Q: What does PBE give for Cd6S3SeTe2 (P3m1)?
A: The lattice constant a is 4.387 Å, the lattice constant c is 21.55 Å, the density is 5.109 g/cm³, the mean distance to the nearest neighbour is 2.636 Å, the shortest distance from Cd to its first shell of neighbours is 2.564 Å and the longest distance from Cd to its first shell of neighbours is 2.869 Å.

Q: What does PBE+D3(BJ) give for PbSrSiGeO$_6$ (Pmmm, #47) (+3% (001) biaxial strain)?
A: The volume is 11 Å³/atom.

Task: estimate the MACE-MPA-0 (machine-learned potential) result for Ca6SiGeO2 (Imm2) (+2.4% uniaxial strain along [100]).
Answer: energy relative to the unstrained cell 3.776 meV/atom and uniaxial stress, positive in tension 2.322 GPa

Task: estimate the PBE result for ordered Mg$_{0.5}$Zn$_{0.5}$O (P3m1, #156).
Answer: energy of formation -2.1 eV/atom

Task: estimate the GLLB-SC result for ordered MoSe$_{0.25}$Te$_{1.75}$ (P3m1, #156) (under uniaxial strain of -1% in the [1$\bar{1}$00] direction) (remark: doubtful).
Answer: mean electron mass 0.80 m_e

Task: estimate the HSE06 result for alpha-copper indium diselenide (pressure: 0.5 GPa).
Answer: theoretical smallest direct gap 0.639 eV
When CuInSe2 (chalcopyrite, I-42d) at ambient pressure is measured, the band gap is 1.04 eV.

Task: estimate the PBEsol result for the calcium mercury germanide Ca$_2$Hg$_3$Ge (R$\bar{3}$m, #166) (under uniaxial strain of +3% in the [11$\bar{2}$0] direction).
Answer: density of states within about 0.2 eV of the Fermi level 0.479 states/eV per atom, energy relative to the unstrained cell 3.420 meV/atom and uniaxial stress, positive in tension 1.437 GPa

Q: What does r²SCAN give for fcc iridium (Fm$\bar{3}$m, #225)?
A: The density of states within about 0.2 eV of the Fermi level is 0.882 states/eV per atom, the mean Fermi velocity is 8.176 10⁵ m/s and the melting point is 2352 K.
Measurements on it find a melting point of 2719 K (fcc).

Task: estimate the PBE result for intermetallic LiMg (P$\bar{6}$m2, #187).
Answer: volume 21 Å³/atom

Q: What does PBEsol give for ZrSr$_2$GeO$_6$ (Fm$\bar{3}$m, #225)?
A: The theoretical band gap is 4.3 eV.

Q: What does LDA give for BaFCl (F-43m) (at 8 GPa)?
A: The lattice constant a is 6.458 Å, the density is 4.728 g/cm³, the mean distance to the nearest neighbour is 2.797 Å, the shortest distance from Ba to its first shell of neighbours is 2.797 Å, the longest distance from Ba to its first shell of neighbours is 2.797 Å and the change in volume is -11.99 %.
When BaFCl (phase not stated) at ambient pressure is measured, the density is 4.51 g/cm³ (291 K, tetragonal).

Q: What does SevenNet-0 (machine-learned potential) give for the magnesium zirconium titanium oxide Mg$_2$ZrTiO$_6$ (R3, #146) (remark: without LO-TO splitting)?
A: The top optical phonon is 661 cm-1.

Q: What does PET-OMat-S (machine-learned potential) give for the vanadium tungsten molybdenum silicide VW$_2$MoSi$_8$ (P4/mmm, #123)?
A: The elastic constant C44 is 172.5 GPa.

Q: What does PBEsol give for LaScO$_3$ (lanthanum scandate) (R$\bar{3}$c, #167) (pressure: 6 GPa)?
A: The hole mass (harmonic mean over directions) is 0.809 m_e.

Task: estimate the PET-OMAD-S+D3(BJ) (machine-learned potential) result for ZrCdCSe (P3m1, #156).
Answer: volume 21 Å³/atom

Q: What does PBE give for intermetallic Na$_6$ZnSn$_2$ (C2/m, #12) (+3.6% (010) biaxial strain)?
A: The density of states within about 0.2 eV of the Fermi level is 0.151 states/eV per atom.

Task: estimate the PBEsol result for ZrP$_2$S$_6$ (Fdd2, #43).
Answer: volume 27 Å³/atom

Task: estimate the PBE result for SnHg$_2$S$_2$Te (Imm2, #44).
Answer: density of states within about 0.2 eV of the Fermi level 0.314 states/eV per atom

Q: What does PBEsol give for the strontium zirconium indium nitride Sr$_3$Zr$_3$In$_2$N$_2$ (P$\bar{4}$m2, #115) (+2.4% (001) biaxial strain)?
A: The strain normal to the (001) plane is -1.269 %.

Task: estimate the PET-OMAD-S (machine-learned potential) result for the magnesium aluminum nitride Mg$_3$Al$_2$N$_4$ (C2/c, #15) (under uniaxial strain of -1.2% in the [100] direction).
Answer: energy relative to the unstrained cell 0.631 meV/atom and uniaxial stress, positive in tension -1.577 GPa

Task: estimate the LDA result for ordered Si$_{1.5}$Ge$_{0.5}$C (I$\bar{4}$m2, #119).
Answer: bulk modulus 158 GPa

Q: What does PBE give for RuSe$_2$ (ruthenium diselenide) (Pnnm, #58)?
A: The lowest optical phonon at the zone centre (negative if imaginary) is 123.0 cm⁻¹.

Q: What does PBE give for the lithium lead oxide Li$_2$PbO$_2$ (C2/c, #15)?
A: The lowest optical phonon at the zone centre (negative if imaginary) is -235.2 cm⁻¹.

Task: estimate the HSE06@PBE result for the indium gallium oxide InGaO$_3$ (C2/m, #12).
Answer: theoretical smallest direct gap 3.102 eV
In experiments on it, the band gap is 3.3 eV (β-Ga2O3 type, approximate).

Task: estimate the PBE+D3(BJ) result for SbVSe$_4$ (P$\bar{6}$m2, #187).
Answer: density of states within about 0.2 eV of the Fermi level 0.422 states/eV per atom, spin polarisation near the Fermi level -22.37 % and largest spin moment on one atom 0.972 μB

Task: estimate the LAK result for the rubidium scandium fluoride RbScF$_4$ (P4/mbm, #127) (lattice fixed to that of RbAlF$_4$).
Answer: theoretical band gap 7.3 eV

Q: What does r²SCAN give for intermetallic WNb (Cmmm, #65)?
A: The density of states within about 0.2 eV of the Fermi level is 0.651 states/eV per atom and the mean Fermi velocity is 7.205 10⁵ m/s.

Task: estimate the PBEsol result for HfGeO4 (R-3m).
Answer: volume 25 Å³/atom
In the lab, HfGeO4 (I41/a) shows a volume of 10.34 Å³/atom (diffraction).

Q: What does HSE06 give for the strontium calcium tin oxide SrCaSn$_2$O$_6$ (P4/mmm, #123)?
A: The theoretical smallest direct gap is 2.888 eV.

Task: estimate the LAK result for Ta (tantalum) (Im$\bar{3}$m, #229).
Answer: density of states within about 0.2 eV of the Fermi level 1.251 states/eV per atom, mean Fermi velocity 5.823 10⁵ m/s, shear modulus (Hill average) 62.97 GPa, Young's modulus (Hill average) 170.4 GPa, elastic constant C11 247.8 GPa and elastic constant C12 166.9 GPa
Experiment gives it a shear modulus of 70 GPa, a Young's modulus of 186 GPa (wire), a C11 of 267 GPa (bcc, single crystal, 298 K) and a C12 of 158 GPa (bcc, single crystal).

Task: estimate the WC result for BaSrTi$_2$O$_6$ (BST50) (Fm$\bar{3}$m, #225) (sheared by +3.38% between the [001] and [110] axes).
Answer: hole mass (harmonic mean over directions) 1.231 m_e

Task: estimate the HSE06 result for ordered CdS$_{0.5}$Se$_{0.5}$ (P3m1, #156).
Answer: theoretical smallest direct gap 1.805 eV